Q: What does PBEsol give for La4Se3O4 (space group Amm2)?
A: The lattice constant a is 8.417 Å, the lattice constant b is 4.078 Å and the lattice constant c is 13.11 Å.
As measured, it has a = 8.579 Å (single crystal, single-crystal X-ray diffraction, on the paper's own axes).

Q: What does PBEsol give for Co substituting for Cu in SrCu2O2 (space group I41/amd) (12.5% Co)?
A: The lattice constant a is 5.429 Å, the lattice constant c is 9.761 Å, the mean distance from the doped site to its 2 nearest neighbours is 1.784 Å and the change in volume per atom is 0.186 %.